Computed values

At the r2SCAN level, NaW$_2$O$_6$ (space group P4/mmm) shows a volume of 13 Å³ per atom.
According to RPBE, LiFeSi2O6 (space group P21) (compare: structure) has a volume in RPBE of 27.77 Å³ per atom, a formation energy in RPBE of -2.149 eV per atom and a largest moment on an atom in RPBE of 3.60 μB. Experiment gives LiFeSi2O6 (C2/c) a volume of 10.40 Å³/atom (diffraction).
At the PBE level, FeHfTaO6 (space group P42nm) shows a density of 7.92 g/cm³, an energy above competing phases of 60 meV/atom and a cohesive energy of 6.80 eV/atom.
According to r2SCAN, Ag$_2$Fe$_2$SeS$_3$ (space group P2$_1$) has a formation energy of -0.4 eV per atom.